Computed values

formula & space group & system & method & remark & calculated band-gap energy [eV] & experiment \\
\hline
GeSiO$_4$ & Cmmm & +2.4% uniaxial strain along [001] & HSE06@PBE & - & 4.77 & - \\
GaS & R$\bar{3}$m & - & r2SCAN+rVV10 & - & 1.95 & GaS (3-layer polytype, R-3m): band gap 2.55 eV (film, room-temperature photoluminescence) \\
Na$_2$HCl & R$\bar{3}$m & +1% biaxial strain in the (0001) plane & PBE+D2 & - & 4.16 & - \\
Cd$_2$Hg$_2$S$_3$Se & P3m1 & - & PW91 & - & 0.00 & - \\
Ga$_3$Al$_4$P$_7$ & R3m & R3m order with 29% unlike pairs & DFT (PBEsol) & - & 1.36 & - \\
Li2HN & R3m & - & HSE06@PBE & - & 3.97 & - \\
Sn2SSe & Amm2 & - & PBE0@PBE & - & 1.33 & - \\
TiO2-II & Pbcn & - & HSE06 hybrid DFT & - & 4.03 & TiO2 (Pbcn): band gap 3.18 eV (powder, nanostructure, valence-loss EELS and UV-VIS diffuse reflectance) \\
SiGe & R$\bar{3}$m & +3% biaxial strain in the (10-10) plane, other dimensions held & HSE06 hybrid DFT & doubtful: the step to a band edge, which was taken from another method's bands, may not hold here & 0.63 & Si0.5Ge0.5 (alloy, amorphous): optical gap 1.43 eV (film, hydrogenated a-Si,Ge:H, about 50 at.% Ge, magnetron sputtered, Tauc plot) \\
MgZnF$_4$ & Cmmm & - & GW (G0W0@PBE) & - & 8.80 & - \\
NaGaSeTe & - & freestanding sheet & DFT (PBEsol) & - & 0.00 & - \\
rhombohedral Bi$_2$Se$_3$ & R$\bar{3}$m & -0.8% biaxial strain in the (0001) plane & mBJ & - & 0.68 & unstrained Bi2Se3 (quintuple-layer structure, R-3m): band gap 0.3 eV (ARPES) \\
HfZr$_2$NbO$_8$ & Pmm2 & +3% uniaxial strain along [100] & SCAN & - & 0.00 & - \\
InGaSeTe & Fmmm & +2.25% biaxial strain in the (001) plane & DFT (PBE) & - & 0.00 & - \\
InY$_3$Al$_2$N$_6$ & P3m1 & - & HSE06@PBE & - & 2.40 & - \\
Ga$_3$AlN$_3$P & P3m1 & +3% shear strain between [11-20] and [1-100] & PBE+D3 & - & 0.00 & - \\